When CeZr2Pb (Cmcm) is calculated with r2SCAN meta-GGA, the calculated bandgap is 0.00 eV. When alpha-zinc pyrovanadate is calculated with G0W0 with spin-orbit coupling, the calculated bandgap is 4.85 eV. When orthorhombic Na5AsSe4Br2 (Amm2) is calculated with DD-RSH-CAM with spin-orbit coupling, the calculated bandgap is 3.40 eV. When monoclinic BaGdCl5 (C2/c) is calculated with HSE06 hybrid DFT, the calculated bandgap is 5.25 eV. When ZrSeS (P-3m1) is calculated with rev-vdW-DF2, the calculated bandgap is 0.10 eV. When ZrSeS (P-3m1) is measured, the band gap is 1.46 eV (single crystal, n-type, approximate). We ran HSE06 hybrid DFT on PrInO3 (Pnma) (remark: 4f levels left out) and found that its calculated bandgap is 4.22 eV. We ran r2SCAN meta-GGA on Li2ZrTeO6 (R3) and found that its calculated bandgap is 3.74 eV. Measurements on it find a band gap of 4.08 eV. We ran HSE06+D3 on LaSbS3 (P21/c) and found that its calculated bandgap is 2.17 eV. When KAlSiO4 (P31c) is calculated with GW (G0W0@r2SCAN), the calculated bandgap is 8.03 eV. We ran r2SCAN+rVV10 on triclinic RuMo2Se4 (P-1) and found that its calculated bandgap is 0.55 eV. Experimentally, RuMo2Se4 (Chevrel phase, R-3) has a band gap of 1.3 eV. We ran HSE06 hybrid DFT on trigonal indium tellurate (P321) and found that its calculated bandgap is 3.20 eV. When hexagonal Cu5In (P-62m) is calculated with r2SCAN meta-GGA, the calculated bandgap is 0.00 eV. We ran HSE06 hybrid DFT on tetragonal SrZnCl4 (I41/a) and found that its calculated bandgap is 5.98 eV. We ran HSE06 hybrid DFT on monoclinic Bi2ZnF8 (C2/m) and found that its calculated bandgap is 6.19 eV. When orthorhombic LiSrAs (Pnma) is calculated with r2SCAN meta-GGA, the calculated bandgap is 1.50 eV. We ran r2SCAN meta-GGA on tetragonal HoSc4Mg5 (P4/mmm) (remark: 4f levels left out) and found that its calculated bandgap is 0.00 eV. We ran r2SCAN meta-GGA on rhombohedral Fe8Ga (R-3) and found that its calculated bandgap is 0.00 eV. When CaLaGa3S7 (Cmm2) is calculated with HSE06 hybrid DFT, the calculated bandgap is 3.38 eV. When trigonal ZrTeSe (P3m1) is calculated with HSE06 hybrid DFT, the calculated bandgap is 0.28 eV. We ran HSE06 hybrid DFT on orthorhombic Ag4GeTe4 (Cmcm) (remark: without spin-orbit coupling) and found that its calculated bandgap is 0.00 eV. When KZnAs (P63/mmc) is calculated with an optimally tuned hybrid with spin-orbit coupling, the calculated bandgap is 1.40 eV. We ran HSE06 hybrid DFT on CaFe2O4 (Pnma) and found that its calculated bandgap is 2.88 eV. When CaFe2O4 (Pnma) is measured, the band gap is 1.9 eV (orthorhombic). We ran HSE06 hybrid DFT on orthorhombic YCuS2 (Pnma) and found that its calculated bandgap is 2.67 eV. When orthorhombic InGeAs (Imm2) is calculated with r2SCAN+rVV10, the calculated bandgap is 0.00 eV. We ran HSE06 hybrid DFT on tetragonal TlNdTe4 (P4/nbm) (remark: 4f levels left out) and found that its calculated bandgap is 0.59 eV. When chalcopyrite CuAlSe2 (I-42d) is calculated with an optimally tuned hybrid with spin-orbit coupling, the calculated bandgap is 2.56 eV. Measurements on it find a band gap of 2.67 eV (chalcopyrite). When triclinic AsTeSe2 (P1) is calculated with HSEsol, the calculated bandgap is 1.40 eV. When cubic NaPrTe2 (Fd-3m) is calculated with r2SCAN+rVV10 (remark: 4f levels left out), the calculated bandgap is 1.29 eV. When trigonal SrZn2As2 (P-3m1) is calculated with HSE06 hybrid DFT, the calculated bandgap is 1.10 eV. When hexagonal YGaO3 (P63cm) is calculated with HSE06 hybrid DFT, the calculated bandgap is 4.75 eV. We ran HSE06 hybrid DFT on monoclinic Cu2CdSnTe2Se2 (C2) and found that its calculated bandgap is 0.69 eV. We ran r2SCAN meta-GGA on rhombohedral Ti3WC4 (R-3m) and found that its calculated bandgap is 0.00 eV.